Simulation summary

We ran DFT (PBEsol) on Ge2N2O(110) surface [Cmc21, No. 36] (4.9-Å-thick slab) and found that its EA is 4.7 eV.
We ran PBE+D3(BJ) on a (010)-oriented surface of BiSeI (bismuth selenoiodide) [Pnma, No. 62] (6.3-Å-thick slab) and found that its EA is 4.1 eV. As measured, BiSeI (Pnma) has an electron affinity of 4.1 eV (film, UPS ionisation energy minus the measured optical gap).